DFT results

compound, space group, case, observed, functional, remark, result
calcite-type ScBO3, R-3c, at 1.5 GPa, "ScBO3 (R-3c) at ambient pressure: thermal conductivity = 23 W/(m K) (along c, 300 K, absolute steady-state longitudinal heat flow)", PET-MAD-S 1.6 (machine-learned potential), -, "directionally averaged lattice thermal conductivity κL at 300 K 16.62 W m-1 K-1; lattice contribution to the thermal conductivity normal to the c axis at 300 K 16.35 W m-1 K-1; c-axis lattice thermal conductivity at 300 K 17.17 W m-1 K-1; isotopically pure lattice thermal conductivity κ_pure at 300 K, averaged over x, y and z 16.78 W m-1 K-1"
2H-InCuO2, -, -, -, PET-MAD-S 1.6+D3(BJ) (machine-learned potential), -, "directionally averaged lattice thermal conductivity κL at 300 K 16.48 W m-1 K-1; lattice contribution to the thermal conductivity normal to the c axis at 300 K 14.63 W m-1 K-1; c-axis lattice thermal conductivity at 300 K 20.17 W m-1 K-1; isotopically pure lattice thermal conductivity κ_pure at 300 K, averaged over x, y and z 16.79 W m-1 K-1"
wurtzite CdS, No. 186, at 2 GPa, "CdS (P63mc) at ambient pressure: thermal conductivity = 0.16 W/(cm K) (283 K); CdS (greenockite, P63mc) at ambient pressure: thermal conductivity = 14 W/(m K) (in the basal plane), thermal conductivity = 16 W/(m K) (along c)", PET-OMat-S (machine-learned potential), -, "directionally averaged lattice thermal conductivity κL at 300 K 13.09 W m-1 K-1; lattice contribution to the thermal conductivity normal to the c axis at 300 K 12.39 W m-1 K-1; c-axis lattice thermal conductivity at 300 K 14.47 W m-1 K-1; isotopically pure lattice thermal conductivity κ_pure at 300 K, averaged over x, y and z 13.76 W m-1 K-1"
WSeTe, R3m, -, -, PET-OMat-S+D3(BJ) (machine-learned potential), -, "directionally averaged lattice thermal conductivity κL at 300 K 19.61 W m-1 K-1; lattice contribution to the thermal conductivity normal to the c axis at 300 K 28.26 W m-1 K-1; c-axis lattice thermal conductivity at 300 K 2.308 W m-1 K-1; isotopically pure lattice thermal conductivity κ_pure at 300 K, averaged over x, y and z 20.50 W m-1 K-1"
C, No. 227, -0.8% biaxial strain in the (001) plane, "unstrained C (Fd-3m): thermal conductivity = 2200 W/(m K) (300 K); unstrained C (diamond, Fd-3m): thermal conductivity = 2000 W/(m K) (type I), thermal conductivity = 19.5 W/(cm K) (polycrystal, 298 K, CVD, 0.5 mm thick, 30 um grains, steady-state heat flow)", PET-OMAD-S (machine-learned potential), -, "directionally averaged lattice thermal conductivity κL at 300 K 2193 W m-1 K-1; lattice contribution to the thermal conductivity normal to the c axis at 300 K 2186 W m-1 K-1; c-axis lattice thermal conductivity at 300 K 2209 W m-1 K-1; isotopically pure lattice thermal conductivity κ_pure at 300 K, averaged over x, y and z 2928 W m-1 K-1"
Cd2CaP2, No. 164, -, -, PET-MAD-S 1.6 (machine-learned potential), -, "directionally averaged lattice thermal conductivity κL at 300 K 3.484 W m-1 K-1; lattice contribution to the thermal conductivity normal to the c axis at 300 K 3.692 W m-1 K-1; c-axis lattice thermal conductivity at 300 K 3.070 W m-1 K-1; isotopically pure lattice thermal conductivity κ_pure at 300 K, averaged over x, y and z 3.544 W m-1 K-1"
zinc-blende ZnSe, F-43m, at 2 GPa, "ZnSe (sphalerite, F-43m) at ambient pressure: thermal conductivity = 19 W/(m K)", PET-OMat-S (machine-learned potential), -, "directionally averaged lattice thermal conductivity κL at 300 K 18.55 W m-1 K-1; isotopically pure lattice thermal conductivity κ_pure at 300 K, averaged over x, y and z 19.54 W m-1 K-1"
delafossite CuLaO2, No. 166, -, -, PET-OMat-S (machine-learned potential), -, "directionally averaged lattice thermal conductivity κL at 300 K 12.44 W m-1 K-1; lattice contribution to the thermal conductivity normal to the c axis at 300 K 11.38 W m-1 K-1; c-axis lattice thermal conductivity at 300 K 14.55 W m-1 K-1; isotopically pure lattice thermal conductivity κ_pure at 300 K, averaged over x, y and z 12.48 W m-1 K-1"
zinc-blende AlP, No. 216, -, thermal conductivity = 92 W/(m K) (cubic), PET-MAD-S 1.6 (machine-learned potential), -, "directionally averaged lattice thermal conductivity κL at 300 K 116.2 W m-1 K-1; isotopically pure lattice thermal conductivity κ_pure at 300 K, averaged over x, y and z 116.2 W m-1 K-1"
ordered In0.5Al0.5N, No. 160, -0.8% biaxial strain in the (0001) plane, -, PET-OMAD-S (machine-learned potential), -, "directionally averaged lattice thermal conductivity κL at 300 K 79.78 W m-1 K-1; lattice contribution to the thermal conductivity normal to the c axis at 300 K 87.87 W m-1 K-1; c-axis lattice thermal conductivity at 300 K 63.58 W m-1 K-1; isotopically pure lattice thermal conductivity κ_pure at 300 K, averaged over x, y and z 80.56 W m-1 K-1"
rock-salt SrS, -, -, -, DFT-PBEsol, -, "directionally averaged lattice thermal conductivity κL at 300 K 12.67 W m-1 K-1; isotopically pure lattice thermal conductivity κ_pure at 300 K, averaged over x, y and z 12.78 W m-1 K-1"
Ruddlesden-Popper Sr2TiO4, I4/mmm, -1% biaxial strain in the (001) plane, "Sr2TiO4 (I4/mmm): thermal conductivity = 2.9 W/(m K) (film, 200 nm, along c, 295 K, time-domain thermoreflectance)", PET-MAD-S 1.6 (machine-learned potential), -, "directionally averaged lattice thermal conductivity κL at 300 K 6.997 W m-1 K-1; lattice contribution to the thermal conductivity normal to the c axis at 300 K 7.873 W m-1 K-1; c-axis lattice thermal conductivity at 300 K 5.244 W m-1 K-1; isotopically pure lattice thermal conductivity κ_pure at 300 K, averaged over x, y and z 7.026 W m-1 K-1"
CdCN2, R-3m, -, -, DFT-PBEsol, doubtful, "directionally averaged lattice thermal conductivity κL at 300 K 6.214 W m-1 K-1; c-axis lattice thermal conductivity at 300 K 7.852 W m-1 K-1; isotopically pure lattice thermal conductivity κ_pure at 300 K, averaged over x, y and z 6.260 W m-1 K-1"
B3 BeSe, -, -, -, DFT-PBEsol, -, "directionally averaged lattice thermal conductivity κL at 300 K 110.6 W m-1 K-1; isotopically pure lattice thermal conductivity κ_pure at 300 K, averaged over x, y and z 267.8 W m-1 K-1"
CaRbSb, No. 129, -, -, PET-MAD-S 1.6 (machine-learned potential), -, "directionally averaged lattice thermal conductivity κL at 300 K 1.863 W m-1 K-1; lattice contribution to the thermal conductivity normal to the c axis at 300 K 2.157 W m-1 K-1; c-axis lattice thermal conductivity at 300 K 1.275 W m-1 K-1; isotopically pure lattice thermal conductivity κ_pure at 300 K, averaged over x, y and z 1.888 W m-1 K-1"
ordered Ga0.5Al0.5As, No. 156, at 4 GPa, "Ga0.5Al0.5As (alloy, F-43m) at ambient pressure: thermal conductivity = 11 W/(m K) (alloy)", PET-OMat-S+D3(BJ) (machine-learned potential), -, "directionally averaged lattice thermal conductivity κL at 300 K 32.95 W m-1 K-1; lattice contribution to the thermal conductivity normal to the c axis at 300 K 34.32 W m-1 K-1; c-axis lattice thermal conductivity at 300 K 30.22 W m-1 K-1; isotopically pure lattice thermal conductivity κ_pure at 300 K, averaged over x, y and z 33.37 W m-1 K-1"
Ti2Pt2GeSi, P-4m2, +6.75% shear strain between [001] and [110], -, PET-OMAD-S (machine-learned potential), -, "directionally averaged lattice thermal conductivity κL at 300 K 20.30 W m-1 K-1; lattice contribution to the thermal conductivity normal to the c axis at 300 K 20.67 W m-1 K-1; c-axis lattice thermal conductivity at 300 K 19.58 W m-1 K-1; isotopically pure lattice thermal conductivity κ_pure at 300 K, averaged over x, y and z 20.76 W m-1 K-1"
LiF, Fm-3m, at 1.5 GPa, "LiF (Fm-3m) at ambient pressure: thermal conductivity = 10 W/(m K) (single crystal, 273 K)", PET-MAD-S 1.6 (machine-learned potential), -, "directionally averaged lattice thermal conductivity κL at 300 K 17.09 W m-1 K-1; isotopically pure lattice thermal conductivity κ_pure at 300 K, averaged over x, y and z 17.22 W m-1 K-1"
hexagonal LaCl3, -, -3% biaxial strain in the (0001) plane, -, PET-OMat-S (machine-learned potential), -, "directionally averaged lattice thermal conductivity κL at 300 K 2.068 W m-1 K-1; lattice contribution to the thermal conductivity normal to the c axis at 300 K 1.776 W m-1 K-1; c-axis lattice thermal conductivity at 300 K 2.654 W m-1 K-1; isotopically pure lattice thermal conductivity κ_pure at 300 K, averaged over x, y and z 2.083 W m-1 K-1"
MgAgAs-type SnNiHf, -, +3.6% biaxial strain in the (001) plane, "unstrained SnNiHf (F-43m): thermal conductivity = 12 W/(m K) (300 K); unstrained SnNiHf (half-Heusler, F-43m): thermal conductivity = 6.7 W/(m K) (298 K)", PET-OMAD-S (machine-learned potential), -, "directionally averaged lattice thermal conductivity κL at 300 K 10.60 W m-1 K-1; lattice contribution to the thermal conductivity normal to the c axis at 300 K 9.516 W m-1 K-1; c-axis lattice thermal conductivity at 300 K 12.77 W m-1 K-1; isotopically pure lattice thermal conductivity κ_pure at 300 K, averaged over x, y and z 10.83 W m-1 K-1"